Simulation summary

| formula | space group | functional | volume [Å³ per atom] | measured |
|---|---|---|---|---|
| Ba8Cu12O27Y4 | #12 | r²SCAN | 13.6 | - |
| C10H14N2O4 | #2 | r2SCAN+rVV10 | 8.0 | - |
| Ba3MoN4 | #61 | r²SCAN | 21.5 | - |
| FSeY | #194 | r²SCAN | 21.4 | FSeY (Pnma): volume = 21.28 Å³/atom (diffraction) |
| NHS2O4Cl2 | P21/c | r2SCAN+rVV10 | 16.0 | volume = 16.59 Å³/atom (diffraction) |
| Al3Sr2 | #43 | r²SCAN | 28.0 | - |
| Zr6ZnC4 | Cmcm | r²SCAN | 15.2 | - |
| CoO4RhZn | #74 | r2SCAN+U | 10.2 | - |